Within rVV10, tetragonal ordered In<sub>0.25</sub>Ga<sub>0.25</sub>Al<sub>0.5</sub>N [I-4] is found to have a calculated band gap of 1.9 eV.

Ta2O5 [Pmmn] was studied in HSE06@PBE, where its calculated band gap equals 4.1 eV. In the lab, Ta2O5 (Amm2) shows a band gap of 4.0 eV (powder, diffuse reflectance).